Calculated properties

With GGA-PBEsol, we obtain for AgH3N3C3O3Cl (space group R3m, #160) a Hill-averaged shear modulus G_H of 3.54 GPa, a Young's modulus E in the Hill approximation of 9.80 GPa, a C11 of 41.53 GPa, a C12 of 25.80 GPa and a C13 of 4.71 GPa.
Calculations on Al4HfZrN4 (space group P2/m) with r2SCAN+D3(BJ) (remark: doubtful: the k-mesh, or the interpolation on it, may be too coarse) yield a highest Γ-point phonon frequency of the simulation cell of 648.5 cm-1.
Calculations on ZnAl2Se4 (space group I-4, #82) with DFT-LDA yield a total energy with respect to the P-42m structure of -7.06 meV/atom.
With optB88-vdW, we obtain for Ag2O (space group Fm-3m) a volume per atom of 15.8 A^3/atom. When Ag2O (Pn-3m) is measured, the volume is 17.98 Å³/atom (diffraction).
Calculations on Zn2Pb3Te5 (space group I-4m2, #119) (on the lattice of Zn2Hg3Te5) with GGA-PBEsol yield a lowest zone-center optical phonon frequency (negative if imaginary) of -53.37 cm-1.
With PBEsol+D3, we obtain for ZnSiSe3 (space group R-3, #148) a conduction-band effective mass of 0.09 mₑ.
With DFT-LDA, we obtain for InSbSTe2 (space group C2/m, #12) a ΔE_f of -0.32 eV per atom.
Calculations on YRh3Al2 (space group P6/mmm, #191) with BEEF-vdW yield a volume per atom of 17.2 A^3/atom.
With r²SCAN, we obtain for Zn3Hg3Se2S4 (space group Cm, #8) (remark: without LO-TO splitting) a top zone-centre optical mode of 316 cm-1.
With optB88-vdW, we obtain for BiInS3 (space group Cmc21) a ΔE_f of -0.61 eV per atom.
With HSE, we obtain for TiNbSi4 (space group P-1, #2) a volume per atom of 14.4 A^3/atom.
Calculations on BeCdSn2SbAs3 (space group Cm, #8) (-3.6% biaxial strain in the (001) plane) with SG4 yield a volume per atom of 25.1 A^3/atom.